DFT results

At the DFT-PBE level, antifluorite Na2S in Fm-3m, no. 225 ((001) biaxial strain, ε = +0.8%) shows a computed smallest direct gap of 2.418 eV.

According to RPBE, ScCo6InN2 in P4/mmm, no. 123 has a net magnetic moment μ of 0.54 μB/atom.

According to DFT-PBE, Ge-III has a polycrystalline shear modulus in the Voigt-Reuss-Hill approximation of 41.90 GPa, a Young's modulus E in the Hill approximation of 98.95 GPa, a total energy with respect to the diamond structure of 141.1 meV/atom, a νH of 0.181 and an empirical-model Hv of 6.327 GPa. When Ge (Fd-3m) is measured, the shear modulus is 54.5 GPa (isotropic aggregate from single-crystal elastic constants), the Young's modulus is 128 GPa and the Poisson's ratio is 0.207 (isotropic average of measured elastic constants). When Ge (diamond, Fd-3m) is measured, the Knoop hardness is 800 kgf/mm² (298 K).

At the DFT-PBEsol level, anatase HfO2 shows an enthalpy of formation of -3.53 eV atom⁻¹. Experimentally, HfO2 (phase not stated) has a formation enthalpy of -266 kcal/mol (298 K).

According to PET-OMat-S+D3(BJ) (machine-learned potential), GaSbSTe2 in R3m, no. 160 has a lowest optical-branch frequency at the BZ center (negative for an imaginary mode) of 36.82 cm^-1.

At the DFT-PBEsol level, CoNi2B3 in C2/m, no. 12 shows an enthalpy of formation of -0.36 eV atom⁻¹.

At the DFT-PBE level, LiLaTi2O6 in I-42m, no. 121 (4.5 GPa) (remark: doubtful) shows an electron effective mass m* of 0.75 m₀.

At the DFT-PBEsol level, Ag5NiSn2 in Pmm2, no. 25 shows a density of electronic states g(E) within roughly 0.2 eV on either side of the Fermi level of 0.333 states/eV per atom.

According to RPBE, PtCoNiSi6 in I4mm, no. 107 has a density of electronic states g(E) within roughly 0.2 eV on either side of the Fermi level of 0.166 states/eV per atom.

According to DFT-PBEsol, anatase-type SnO2 in I4_1/amd, no. 141 has a computed energy band gap of 1.49 eV. Experiment gives SnO2 (rutile, P42/mnm) a band gap of 3.7 eV.

At the SCAN level, NaNbO2S in P4/mmm, no. 123 (15 GPa) shows an electron effective mass m* of 0.25 m₀.

According to DFT (LDA), hexagonal close-packed Ir (15 GPa) (remark: doubtful) has a mean Fermi speed of 5.750 10⁵ m/s.

At the DFT-PBEsol level, Pb2SnHf3O9 in P-3m1 shows an electron effective mass m* of 0.27 m₀.

According to rev-vdW-DF2, SnGe5 in Imm2, no. 44 has a V/N of 26.1 Å^3/atom.

According to DFT-PBE, AsVTe4 in Cmmm, no. 65 (0.5 GPa) has a net magnetic moment μ of 0.14 μB/atom.

At the MACE-MPA-0+D3(BJ) (machine-learned potential) level, InScO3 in R-3c, no. 167 (remark: without LO-TO splitting) shows a top zone-centre optical mode of 628 cm^-1.